Computed values

triclinic ordered Sn₀.₂₅Ge₀.₂₅Si₀.₅O₂ [#1], -1.2% biaxial strain in the (001) plane; HSE06@PBE; calculated E_gap: 5.02 eV
8H-zinc(II) sulfide, +2.4% biaxial strain in the (0001) plane, other dimensions held; HSE06@PBE; calculated E_gap: 3.02 eV [experiment: unstrained ZnS (8H, P63mc): band gap 3.83 eV]
CoAg2Cu [P-6m2], -0.5% biaxial strain in the (0001) plane; WC; calculated E_gap: 0.00 eV
rhombohedral ordered Sr₀.₅Ca₀.₅S₀.₅Te₀.₅ [#160], -1% uniaxial strain along [0001]; DFT (PBE); calculated E_gap: 1.61 eV
tetragonal AlCoRuNb [#99], -1% uniaxial strain along [001]; DFT (PBEsol); calculated E_gap: 0.00 eV
rhombohedral Ga₂InScO₆ [#146]; DFT (PBE); calculated E_gap: 2.91 eV
rhombohedral Al₇Au₃Lu [#167]; r2SCAN+rVV10; calculated E_gap: 0.00 eV
monoclinic Sn₃MgO₄ [#8]; GW (G0W0@PBE); calculated E_gap: 1.75 eV
rhombohedral Ir₃Ti₂Li₃B [#160]; DFT-LDA; calculated E_gap: 0.00 eV
orthorhombic Cr₂ThB₆ [#71], -1% uniaxial strain along [001]; DFT (PBEsol); calculated E_gap: 0.00 eV
2H-tungsten(IV) selenide [#194]; HSE06@PBE; calculated E_gap: 1.43 eV [experiment: band gap 1.2 eV (n-type)]
hexagonal FeScGe [#189], no spin; DFT (PBEsol); calculated E_gap: 0.00 eV
tetragonal hafnium dioxide, +3% biaxial strain in the (110) plane, other dimensions held; HSE06@PBE; calculated E_gap: 6.44 eV [experiment: unstrained HfO2 (phase not stated): band gap 5.8 eV (approximate)]
monoclinic ordered In₀.₂₅Ga₀.₃₇₅Al₀.₃₇₅N [#8]; HSE06@PBE; calculated E_gap: 2.41 eV
CuAu-ordered GaP₀.₅As₀.₅, +1% uniaxial strain along [001]; HSE06@PBE; calculated E_gap: 1.81 eV [experiment: unstrained GaP0.5As0.5 (alloy, F-43m): band gap 2.0 eV (300 K)]
hexagonal MoSSe [#187], +1.5% biaxial strain in the (0001) plane; B3LYP; calculated E_gap: 1.24 eV [experiment: MoSSe (Janus 1H monolayer, P3m1): optical gap 1.75 eV (monolayer, 77 K, photoluminescence)]